Simulation summary

tantalum phosphide (TaP) (I4_1md), under biaxial strain of +1.6% in the (001) plane, other dimensions fixed / AM05 / calculated VBM–CBM gap: 0.0 eV; vs observed: unstrained TaP (I41md): band gap = 0 eV (metallic, no gap)